Experimentally, NpRu2Si2 (I4/mmm) has a volume of 16.33 Å³/atom (diffraction).
Q: What does r2SCAN give for tetragonal NpRu2Si2 (I4/mmm)?
A: The volume per atom is 16.8 Å³ per atom.

Task: estimate the r2SCAN result for GdMg8Ag (P21/m).
Answer: density ρ 3.34 g cm⁻³, energy relative to the most stable decomposition products 60 meV/atom, cohesive energy 2.09 eV/atom and density of states at the Fermi energy 0.40 per eV per atom

Task: estimate the HSEsol result for orthorhombic AgAlTeSe (I212121).
Answer: magnetization M 0.00 Bohr magnetons per atom

Q: What does r2SCAN give for LiCaN (Cmcm)?
A: The magnetization M is 0.00 Bohr magnetons per atom.

In experiments on Bi2Fe4O9 (Pbam), the density is 6.51 g/cm³ (orthorhombic, ceramic).
Task: estimate the r2SCAN+U result for mullite-type Bi2Fe4O9.
Answer: density ρ 6.36 g cm⁻³

Q: What does r2SCAN give for orthorhombic CaRuRh2B2 (Cmmm)?
A: The magnetization M is 0.00 Bohr magnetons per atom.

Task: estimate the HSE06 result for rhombohedral BaW2O7 (R-3m).
Answer: magnetization M 0.00 Bohr magnetons per atom

Q: What does HSEsol give for tetragonal CaInAlTe4 (I-4)?
A: The computed minimum vertical gap between the valence and conduction bands is 2.94 eV, the density ρ is 4.68 g cm⁻³ and the energy relative to the most stable decomposition products is 67 meV/atom.

Experimentally, BaBiO3 (orthorhombic) has a density of 7.88 g/cm³.
Q: What does r2SCAN give for low-temperature monoclinic BaBiO3 (P21/c)?
A: The density ρ is 7.90 g cm⁻³ and the cohesive energy is 4.56 eV/atom.

Task: estimate the r2SCANh result for trigonal Ba3ZnTa2O9 (P-3m1).
Answer: computed Eg 4.84 eV

Task: estimate the r2SCAN result for ScPdCuSi2 (I-4m2).
Answer: volume per atom 15.3 Å³ per atom

In experiments on GeSe (Pnma), the volume is 22.57 Å³/atom (diffraction).
Q: What does PBE give for α-GeSe (Pnma)?
A: The volume per atom is 24.6 Å³ per atom.

Q: What does r2SCAN+U give for trigonal NiRuCl6 (P312)?
A: The density ρ is 3.18 g cm⁻³ and the energy relative to the most stable decomposition products is 2 meV/atom.

Task: estimate the r2SCAN result for trigonal YMg2Pd3 (P-3m1).
Answer: modulus of rigidity (G) 25 GPa and Young's modulus E 70 GPa

Task: estimate the HSE06 result for LiBiAc2I6 (Cm).
Answer: computed Eg 1.12 eV

Q: What does r2SCAN give for orthorhombic Lu2BeB2C2 (Cmmm)?
A: The volume per atom is 11.9 Å³ per atom.